DFT results

Within r2SCAN meta-GGA, Y2Pt4Al3Ge in P-4m2, no. 115 is found to have an occupation n_4s per Ge atom of 1.3, a normalized first moment of the occupied Ge 4s projected density of states about EF of -9.54 eV, an occupation n_4p per Ge atom of 2.9 and a normalized first moment of the occupied Ge 4p projected density of states about EF of -4.06 eV.
Ti2Ir6B in P4/mmm, no. 123 was studied in r2SCAN meta-GGA, where its bare intraband plasma frequency ħω_p equals 4.27 eV, its lowest unscreened intraband plasma energy over electric-field directions equals 3.45 eV, its opaque-surface solar absorptance α_sol equals 42 %, its visible light transmittance of a 10 nm film equals 8 %, its hyperbolic window width equals 0.00 eV and its mean interband ε″ (800–2500 nm) equals 22.
Sc3Ni2In in P4/mmm was studied in r2SCAN meta-GGA, where its reflectance dip wavelength equals 600 nm and its reflectance at the dip minimum equals 39 %.
Sr2La6Cu3TiO16 in Cmmm, no. 65 was studied in r2SCAN meta-GGA, where its density of states effective mass for electrons equals 5.3 mₑ, its effective density of states at the conduction band edge at 300 K equals 3.1e+20 per cm³, its CB1–CB2 separation within the CBM spin channel equals 0.00 eV, its hole effective mass mp* equals 4.5 mₑ, its hole density-of-states effective mass equals 6.0 mₑ and its effective valence band density of states (300 K) equals 3.7e+20 per cm³.
Sc6Ag5Sn in Immm, no. 71 was studied in r2SCAN meta-GGA, where its Fermi-level DOS projected onto Sc 3d orbitals (per eV per Sc atom) equals 1.01, its Fermi-level DOS projected onto Ag 4d orbitals (per eV per Ag atom) equals 0.071, its Fermi-level DOS projected onto Sn 5s orbitals (per eV per Sn atom) equals 0.018 and its Fermi-level DOS projected onto Sn 5p orbitals (per eV per Sn atom) equals 0.24.
Within r2SCAN+rVV10, Na2LaAcS4 in P2/m is found to have an electron effective mass along a direction 2° from [10−1] of 0.58 mₑ, an effective electron mass in the b direction of 0.74 mₑ and an electron effective mass along a direction 2° from [101] of 0.76 mₑ.
Within r2SCAN shifted to the HSE06 gap, LaHTe in P-6m2, no. 187 is found to have a calculated onset–gap separation (E_onset − E_gap) of 0.44 eV, a threshold energy for direct absorption of 10 per micrometer of 3.19 eV, a direct contribution to the absorption coefficient at 589 nm of 0.00 per μm and an ideal PCE at 0.5 μm absorber thickness (direct transitions only) of 4.7 %.
Within r2SCAN meta-GGA, SrAu2Al4 in Pnma, no. 62 is found to have an occupation n_5d per Au atom of 9.6, a normalized first moment of the occupied Au 5d projected density of states about EF of -5.95 eV, an occupation n_3p per Al atom of 2.4 and a normalized first moment of the occupied Al 3p projected density of states about EF of -3.63 eV.
Within r2SCAN+rVV10, CsLuNiSe3 in P21/m, no. 11 is found to have an occupation n_5p per Cs atom of 6.0, a DOS-weighted average of E − E_VBM over occupied Cs 5p states of -8.53 eV, an occupation n_5d per Lu atom of 1.9, an occupation n_4f per Lu atom of 14, a DOS-weighted average of E − E_VBM over occupied Lu 4f states of -4.41 eV and an occupation n_3d per Ni atom of 8.6.
Within r2SCAN+rVV10, C11H6ClMnO4S in P-1, no. 2 is found to have a linear pressure coefficient of Eg of -10.6 meV/GPa, a calculated change in band gap per unit volumetric strain of 0.11 eV, a calculated V(∂Eg^dir/∂V) of 0.11 eV and a bulk modulus of 10.1 GPa.
Ag2InSe3 in Fdd2 was studied in r2SCAN+rVV10, where its formation enthalpy equals -0.30 eV atom⁻¹.
Within HSE06 hybrid DFT, FrVMo2O8 in P-3m1, no. 164 is found to have a calculated E_gap of 2.58 eV.
Ra3Si6O12N2 in P-3, no. 147 was studied in r2SCAN meta-GGA, where its energy separation between the two highest valence bands equals 0.01 eV.
Ti2WCu in Fm-3m was studied in r2SCAN meta-GGA, where its ε″ (interband, 0.5 eV) equals 56, its ε″ (interband, 0.75 eV) equals 91, its ε″ (interband, 1 eV) equals 49, its ε″ (interband, 1.25 eV) equals 39, its ε″ (interband, 1.5 eV) equals 35 and its ε″ (interband, 2 eV) equals 30.
Within r2SCAN+rVV10, TaTe2 in R-3m is found to have a volume per atom of 27.6 Å³ per atom. In the lab, TaTe2 (C2/m) shows a volume of 26.32 Å³/atom (diffraction).
Li3ScI6 in C2 was studied in r2SCAN+rVV10 shifted to the HSE06 gap, where its long-wavelength index of refraction equals 2.09, its high-frequency dielectric constant ε∞ equals 4.36, its n(589 nm) equals 2.18, its optical birefringence (λ → ∞) equals 0.019, its 589 nm birefringence equals 0.025 and its Abbe number Vd equals 14.
Within r2SCAN+rVV10, C5H12GaN in P21/c, no. 14 is found to have an occupation n_2p per N atom of 3.8, a DOS-weighted average of E − E_VBM over occupied N 2p states of -3.77 eV, an occupation n_1s per H atom of 0.8, a DOS-weighted average of E − E_VBM over occupied H 1s states of -4.24 eV, an occupation n_4s per Ga atom of 0.9 and a DOS-weighted average of E − E_VBM over occupied Ga 4s states of -5.47 eV.
Within r2SCAN meta-GGA, Sr2Rh3PtGe4 in P-4m2, no. 115 is found to have an occupation n_4d per Rh atom of 8.5, a normalized first moment of the occupied Rh 4d projected density of states about EF of -2.73 eV, an occupation n_5d per Pt atom of 9.0, a normalized first moment of the occupied Pt 5d projected density of states about EF of -4.06 eV, an occupation n_4s per Ge atom of 1.5 and a normalized first moment of the occupied Ge 4s projected density of states about EF of -9.12 eV.
Within r2SCAN+U+rVV10, Tl3AgMn2Cl8 in P-3m1 is found to have a Vzz at the Ag nucleus of -3.02 ×10²¹ V/m², an EFG asymmetry parameter η at the Ag site of 0.00, a Vzz at the Mn nucleus of -3.23 ×10²¹ V/m², an EFG asymmetry parameter η at the Mn site of 0.00, an unsigned quadrupole coupling constant (QCC) of Mn of 25.8 MHz and a Mn NQR frequency ν_NQR (highest line) of 7.73 MHz.
LaZrAu2Ga2 in P-6m2 was studied in r2SCAN meta-GGA, where its minimum Au–Ga interatomic distance equals 2.58 Å, its minimum Zr–Ga interatomic distance equals 2.96 Å and its minimum La–Au interatomic distance equals 3.34 Å.
Within r2SCAN meta-GGA, MgPd4Au3 in I4/mmm, no. 139 is found to have a formation enthalpy of -0.33 eV atom⁻¹.
Within r2SCAN meta-GGA, Hf6Ru7Ga16 in Fm-3m, no. 225 is found to have a volume per atom of 15.9 Å³ per atom.
Ba2Ag2SeSF2 in P4mm, no. 99 was studied in r2SCAN meta-GGA, where its minimum Ba–F interatomic distance equals 2.64 Å, its minimum Ag–S interatomic distance equals 2.69 Å and its minimum Ag–Se interatomic distance equals 2.77 Å.
Within r2SCAN meta-GGA, ScPt2In2 in Pmmn, no. 59 is found to have an occupation n_5p per In atom of 2.1 and a normalized first moment of the occupied In 5p projected density of states about EF of -3.28 eV.